Compound; Space group; Case; Theory; Remark; Calculated band gap [eV]; experiment
LuIrAl; P-62m; -; N12; -; 0.00; -
Ca3MgO12; C2; -; r2SCAN0; -; 6.01; -
FeCo3Pt3; Cm; same cell size and shape as FeCo3Ni3; HSE; -; 0.00; -
VSn2; P6422; -; vdW-DF2; -; 0.00; -
InVO4; Cmcm; at 15 GPa; DSH; -; 4.68; -
TiSe2; R-3m; pressurized to 2 GPa; r2SCAN+D3(BJ); -; 0.00; TiSe2 (1T, normal (undistorted) phase, P-3m1) at ambient pressure: band gap = 0.08 eV (single crystal, ARPES)
Ba4CaO5; I4/m; same cell size and shape as Sr4CaO5; LAK; -; 2.50; -
Mn6Te5S; R3; +0.8% strain applied along the [11-20] axis; HISS; -; 1.97; -
CuCdAlSe3; Cm; same cell size and shape as CuCdAlS3; evGW0@r2SCAN; -; 1.76; -
TiFe4In; F-43m; -; OFR2; doubtful; 0.00; -
BaCdS2O8; R-3; same cell size and shape as BaMnS2O8; HSE; -; 6.73; -
HfZr3Si8; Cm; Cm ordering; HSE12; -; 0.00; -
Mg6SeS2Te3; P31m; -; r2SCAN0; -; 3.46; -
InB3P3As; Cm; -; vdW-DF-C09; -; 0.00; -
beta-SrGeP2O8; -; -; AM05; -; 4.49; -
TmCd3; Pm-3m; -; DFT-LDA; -; 0.00; -
SnSiN2; Ima2; -; B1WC; -; 1.40; -
MgBi2O6; P42/mnm; -; rMS-RPBEl; -; 0.00; band gap = 1.66 eV (trirutile, powder, UV-Vis diffuse reflectance)
Zr4InBi; Cmmm; ε_biax = +2% in the (100) plane; MVS; -; 0.00; -
C5H9NSe3S; P1; -; HSE06+D3; -; 2.65; -
NbW2B6; R-3m; -; LAK; -; 0.00; -
Zr2Ag2Mg3Sn; Fmmm; -; HISS; -; 0.00; -
NpAu2Sn2; I4/mmm; -; HSE; not the ground state; 0.00; -
Se2S; P21; -; r2SCAN+D3(BJ); -; 1.67; -
Mg3ZnO4; R-3m; -; BEEF-vdW; -; 3.55; -
Ba2GaSb2; Cmc21; -; GGA-PBEsol; -; 0.00; -
Lu6TeO12; R-3; same cell size and shape as Sc6TeO12; HSE; -; 5.10; -
Ni3Mg; I4/mmm; -; r²SCAN; -; 0.00; -
V2Bi5O12; C2/m; ferromagnetic (110) planes stacked antiferromagnetically; HSE12s; -; 2.39; -
YB6; Pm-3m; +3% strain applied along the [111] axis; GGA-PBEsol; -; 0.00; -
Co2B; I4/mcm; -1% strain applied along the [110] axis; HSE; doubtful: the cell isn't fully relaxed; 0.00; unstrained Co2B (I4/mcm): band gap = 0 eV (a metal, no gap)
C7H6Bi2; P21; -; evGW0@PBEsol; -; 2.54; -